H4NiO2Br2 (#12) | DFT-PBEsol | magnetic moment 0.22 μB/atom
Sr2SiO4 (Fddd) | HSE06+BSE | refractive index at 589 nm with excitons 1.768 [measured: Sr2SiO4 (P21/c): refractive index = 1.732 (at 589 nm, middle principal value, immersion)]
cubic diamond (carbon), +2.4% (110) biaxial strain, out-of-plane dimension fixed | DFT (LDA) | theoretical band gap 3.88 eV [measured: unstrained C (diamond, Fd-3m): band gap = 5.5 eV]
Cd2HgS3 (#186) | r2SCAN+D4 | formation energy -0.66 eV/atom
Ag2AuIn (#123) | MACE-MPA-0 (machine-learned potential) | shear modulus (Hill average) 18.43 GPa | Young's modulus (Hill average) 51.46 GPa | elastic constant C11 99.97 GPa | elastic constant C12 81.92 GPa | elastic constant C13 70.09 GPa | elastic constant C33 100.5 GPa
Ba5SrS2Se4 (C2/m) | SevenNet-l3i5 (machine-learned potential) | volume 35.2 Å³/atom
ordered Mg0.25Cd0.75Se0.25Te0.75 (#160), +1.2% [11-20]/[0001] shear strain | PET-OMat-S (machine-learned potential) (remark: without LO-TO splitting) | highest zone-center phonon 245 cm-1
WCuAl4 (#139) | SCAN | volume 17.3 Å³/atom
SrAlZn2Ga (#44) | SOGGA11 | formation energy -0.38 eV/atom
NbTi5C6 (#164) | DFT-PBEsol (remark: without LO-TO splitting) | highest zone-center phonon 726 cm-1
Mo2SnP (#31) | PET-MAD-S 1.6 (machine-learned potential) | formation energy -0.15 eV/atom
RbO2F2 (#12) | PBEsol+D3(BJ) | density of states within about 0.2 eV of the Fermi level 0.855 states/eV per atom
Na4OBrI (#107) | DFT-HSE06 | theoretical smallest direct gap 3.510 eV
ordered IrBiTe0.25Se0.75 (#146) | vdW-DF3-opt1 | theoretical smallest direct gap 0.885 eV
ordered Ba0.8Sr0.2O (#87) | DFT-PBEsol | volume 19.9 Å³/atom
AuSbO4 (C2/c) | rVV10 | shear modulus (Hill average) 19.44 GPa | Young's modulus (Hill average) 49.53 GPa | Poisson's ratio (Hill average) 0.274 | longitudinal speed of sound in a polycrystal 3.168 km/s | transverse speed of sound in a polycrystal 1.767 km/s
ordered MgTe0.5S0.5 (#8) | SCAN+rVV10 | energy of mixing from MgTe and MgS in the P63mc structure 56.27 meV/atom
cubic rhenium trioxide, P = 3 GPa | HSEsol | lowest optical phonon at the zone centre (negative if imaginary) 394.3 cm⁻¹
PbAsO2I (#63) | DFT-PBEsol | highest zone-centre vibration of the computed cell 564.3 cm⁻¹
zinc orthotitanate (#12), in the Zn2HfO4 lattice | DFT-PBEsol | theoretical smallest direct gap 2.161 eV [measured: unstrained Zn2TiO4 (cubic inverse spinel, Fd-3m): optical gap = 3.56 eV (direct Tauc plot, phase assigned within multiphase powder, diffuse reflectance Tauc plot)]
ordered Mg0.25Zn0.75ZrRh (#107) | DFT (LDA) | density of states within about 0.4 eV of the Fermi level 0.638 states/eV per atom
In2AlP2As (#119), in the Ga2AlP2As lattice | RS-DDH | theoretical smallest direct gap 2.207 eV
YZrIn2 (Fm-3m) | DFT-HSE06 | density of states within about 0.2 eV of the Fermi level 1.006 states/eV per atom | mean Fermi velocity 3.502 10⁵ m/s
CaAl2Sb2 (#166) | vdW-DF3-opt2 | density of states within about 0.2 eV of the Fermi level 0.043 states/eV per atom